Simulation summary

Crystal  Space group  System  Functional  Remark  Ionisation energy [eV]  observed
YHOS  P2_1/m  (010) surface plane, 7.7 Å thick film  DFT (PBEsol)  -  5.10  -
K3LaBr6  R-3  (11-20) surface, 8.2 Å film  DFT (PBEsol)  -  6.06  -
TiO2-II  Pbcn  (110) surface, 3.5 Å film  HSE06 hybrid DFT  -  8.73  TiO2 (P42/mnm): ionisation energy = 8 eV ((110) face)
Na3Ba3As2Bi  P-62m  (10-10) surface plane, 14.2 Å thick film  HISS+SOC  -  2.15  -
Cs2TlMnCl6  -  (110)-cut slab, roughly 8 angstroms thick, using the ordered phase's crystallographic axes, outermost chlorine atoms replaced by fluorine  HSE06 hybrid DFT  -  6.25  -
Ge2STe  P21/m  (010) surface, 6.0 Å film  HISS  -  5.37  -
CsAgS3  C2/c  (110) surface, 10.3 Å film  r2SCAN meta-GGA  doubtful: a label or description may not fit the structure that was computed  4.96  -
Cd2HgS2Te  I-4m2  (100) surface plane, 8.6 Å thick film  DFT-LDA  -  5.56  -
BaO  -  (10-10) film, about 8 Å thick  HSE06 hybrid DFT  -  3.47  -
Cs2SnHg2Te4  C2/m  (010) surface plane, 7.0 Å thick film  sX-LDA  -  4.06  -
CsCNSe  Pnma  (100) surface plane, 12.1 Å thick film  DFT (PBEsol)  -  5.38  -
KP (potassium monophosphide)  P2_12_12_1  (100) surface plane, 15.0 Å thick film  SCAN  -  2.48  -